First-principles data

When tetragonal CeIr2Ge2 in P4/nmm is calculated with GGA-PBEsol, the mean atomic volume is 17.8 Å^3/atom. When it is measured, the volume is 18.14 Å³/atom (diffraction).
When IrRh3Cu3 in P63/m is calculated with PET-MAD-S 1.6 (machine-learned potential), the mean atomic volume is 13.0 Å^3/atom.
We ran SOGGA11 on trigonal BaMgInGa3 in P3m1 and found that its mean atomic volume is 26.9 Å^3/atom.
We ran SevenNet-0 (machine-learned potential) on tetragonal NdRu2P2 in I4/mmm (remark: not the ground state) and found that its mean atomic volume is 16.7 Å^3/atom.